Sc4TaC4 (C2/m) / PBEsol / density: 5.65 g/cm³ / energy above competing phases: 38 meV/atom / states at Fermi level: 0.34 per eV per atom
K₈N₂₇Zr₁₈ (P3̄m1) / r2SCAN / formation energy: -1.54 eV/atom
V₂P (divanadium phosphide) (Pnma) / r2SCAN / formation energy: -0.87 eV/atom
AsFe₄P₃ (Pm) / r2SCAN / largest atomic moment: 1.42 μB / magnetisation: 0.00 T / size of the spin polarisation at Fermi level: 2 % / lead of parallel spins over the best other order: -97 meV per magnetic atom
MnPt₄ (C2/m) / r2SCAN / formation energy: -0.40 eV/atom
B₆O₁₃Zn₄ (I4̄3m) / r²SCAN+rVV10 / net magnetic moment: 0.00 μB/atom
C₁₂Cs₁₃Pd₅ (R3̄) / r2SCAN (remark: the magnetic order is undecided) / net magnetic moment: 0.03 μB/atom
B-type yttrium oxide / r2SCAN / bulk modulus: 154 GPa; vs measured: bulk modulus = 155 GPa (powder, pressure-volume equation of state)
Al₂KNaSe₆Si₂Te₂ (P1) / r²SCAN+rVV10 / formation energy: -0.85 eV/atom
LiSc5Al2 (P4/mmm) / r2SCAN / net magnetic moment: 0.00 μB/atom
CsCu₁₂Ni₈Te₄ (P4/mmm) / r²SCAN+rVV10 / shear modulus: 26 GPa / Young's modulus: 67 GPa
O₄TeZn (1 0 1̄) (P2₁/c) / r2SCAN / surface energy: 1.01 J/m2